DFT results

With DFT (LDA), we obtain for BeCdO2 in I-42d (at 6 GPa) a calculated VBM–CBM gap of 1.58 eV. Calculations on ZrPd2Sn in Fm-3m with DFT (r2SCAN) yield an electronic density of states near the Fermi level (within about 0.2 eV) of 0.410 states/eV per atom and a mean carrier speed at the Fermi energy of 5.186 10⁵ m/s. In experiments on unstrained GeO2 (P42/mnm), the volume is 9.22 Å³/atom (diffraction). With DFT-PBEsol, we obtain for GeO2 in Ima2 (-1% uniaxial strain along [100]) a cell volume per atom of 19.3 Å^3/atom. With WC, we obtain for Ca2SnS3 in P-3m1 a CBM effective mass of 0.31 m_e.